Simulation summary

When PbCdSn2Se4 (P2/m) ((001) biaxial strain, ε = +0.8%) is calculated with PET-OMAD-S (machine-learned potential), the lowest Γ-point phonon frequency excluding acoustic modes (imaginary reported as negative) is 33.91 cm-1.

When Sn4SSe2Te (Cmmm) (in the Pb4SSe2Te lattice) is calculated with r2SCAN meta-GGA (remark: without LO-TO splitting), the top zone-centre optical mode is 141 cm-1.

We ran HSE06 hybrid DFT on MgZnSe2 (R-3m) ((0001) biaxial strain, ε = -1%) and found that its computed band gap is 1.18 eV.

We ran r2SCAN+SOC on Ba2Sr2Ti2Se5S3 (P1) and found that its conduction-band effective mass is 1.48 m_e.

When Y6AlGaSe4 (C2/m) is calculated with PET-OMAD-S (machine-learned potential), the volume per atom is 23.9 Å3/atom.

We ran r2SCAN0 on MgCd3HgTe5 (R3m) and found that its computed lowest direct band-gap energy E_dir is 1.938 eV.

When CdHgZn6S8 (P3m1) is calculated with AK13, the computed band gap is 2.05 eV.

When RbCdInI6 (P312) is calculated with DFT (PBEsol), the bulk modulus B is 11 GPa.

When LaAuTe2 (Pnnm) is calculated with PET-OMat-S (machine-learned potential), the ΔH_f is -0.99 eV/atom.

When In2GaPSb2 (P-4m2) (in the In2GaAsSb2 lattice) is calculated with DFT (PBEsol) (remark: without LO-TO splitting), the top zone-centre optical mode is 282 cm-1.

We ran DFT-LDA on lithium azide (R-3m) and found that its volume per atom is 10.1 Å3/atom.

When Mg3Zn2O5 (I4/mmm) (under 12 GPa) is calculated with GW (G₀W₀@PBEsol), the computed lowest direct band-gap energy E_dir is 5.676 eV.

We ran r2SCAN+SOC on Mn3Ir (Pm-3m) and found that its magnetization M is 3.13 Bohr magnetons per atom.

When TiNb2WN4 (P3m1) is calculated with DFT (PBEsol), the lowest Γ-point phonon frequency excluding acoustic modes (imaginary reported as negative) is 115.2 cm-1.

When Pb3ZnSe2Te2 (R3m) is calculated with DFT (PBEsol) (remark: doubtful: the cell is unstable against strain in DFT), the C11 is -419.5 GPa, the C12 is 517.2 GPa, the C13 is 27.94 GPa, the C33 is 52.79 GPa and the C44 is -486.0 GPa.

When Ti4GeC2P (P-6m2) is calculated with HSE06 hybrid DFT, the computed band gap is 0.00 eV.

When MgAl3O (Pm-3m) is calculated with DFT (PBEsol), the lowest Γ-point phonon frequency excluding acoustic modes (imaginary reported as negative) is -299.1 cm-1.

We ran PET-MAD-S 1.6 (machine-learned potential) on NaMgBi (R-3m) and found that its lowest Γ-point phonon frequency excluding acoustic modes (imaginary reported as negative) is 41.18 cm-1, its directionally averaged lattice thermal conductivity κ_L at 300 K is 3.418 W m-1 K-1, its κ_ph(300 K) perpendicular to the c axis is 4.134 W m-1 K-1, its κ_L,c(300 K) is 1.987 W m-1 K-1 and its Tr(κ_L)/3 at 300 K with zero isotopic mass variance is 3.431 W m-1 K-1.

When CrTiCN (R3m) (at 7.5 GPa) is calculated with PET-OMat-S (machine-learned potential), the lowest Γ-point phonon frequency excluding acoustic modes (imaginary reported as negative) is 143.0 cm-1.

We ran DFT (PBEsol) on NaAg3Br3I (P4/mmm) and found that its bulk modulus B is 41 GPa.

We ran DFT (PBEsol) on Cs3Rb2AuSb2 (R-3m) and found that its directional harmonic mean hole mass ⟨1/m_h*⟩⁻¹ is 0.869 m_e, its G_VRH is 7.05 GPa, its VRH Young's modulus is 18.37 GPa, its C11 is 29.10 GPa and its C12 is 12.02 GPa.

When MoO2I2 (Cc) (in the MoO2Br2 lattice) is calculated with rVV10 (remark: without LO-TO splitting), the top zone-centre optical mode is 828 cm-1.

When Mg4ZnCdO6 (C2/m) is calculated with OFR2, the computed band gap is 2.34 eV.

When AlB3PNAs2 (Cm) is calculated with DFT-LDA (remark: doubtful: it includes the strain energy of another functional's geometry), the ΔH_f is -0.01 eV/atom.

When Fe3Ni4Ga (P4/mmm) is calculated with r2SCAN meta-GGA, the density of states within about 0.2 eV of the Fermi energy is 0.531 states/eV per atom, the spin polarization near the Fermi level is -49.37 % and the maximum local spin moment is 3.071 μB.

When Rb2BaPtO4 (I-4m2) is calculated with DFT (PBEsol), the C33 is 72.80 GPa, the C44 is 10.34 GPa, the VRH Poisson's ratio is 0.333, the longitudinal wave speed c_L in a polycrystal is 3.659 km s⁻¹, the transverse sound velocity v_t of the polycrystalline aggregate is 1.831 km s⁻¹ and the Debye characteristic temperature from elastic data is 232.8 K.

When zirconium disulfide (I4/m) is calculated with optB88-vdW, the computed lowest direct band-gap energy E_dir is 1.231 eV.

We ran PET-OMAD-S (machine-learned potential) on molybdenum disilicide (Cmcm) (remark: without LO-TO splitting) and found that its top zone-centre optical mode is 370 cm-1. Experimentally, MoSi2 (I4/mmm) has a highest zone-centre phonon of 440 cm⁻¹ (Raman scattering).

We ran DFT-LDA on Mg2Zn2SeTe3 (P-4m2) (+1.5% shear strain between [100] and [001]) and found that its energy difference ΔE with respect to the unstrained lattice is 0.333 meV per atom and its σ_shear is 0.260 GPa.

When La4AsPI4 (C2/m) (in the La4AsPBr4 lattice) is calculated with r2SCAN+D3(BJ) (remark: without LO-TO splitting), the top zone-centre optical mode is 281 cm-1.

When GaAl4PAs4 (Imm2) (at 3 GPa) is calculated with DD-RSH-CAM, the computed band gap is 2.26 eV.

We ran MACE-MPA-0 (machine-learned potential) on Zr2PdCu3In2 (P-4m2) and found that its G_VRH is 51.85 GPa, its VRH Young's modulus is 136.3 GPa, its C11 is 205.3 GPa, its C12 is 56.48 GPa, its C13 is 103.5 GPa and its C33 is 164.5 GPa.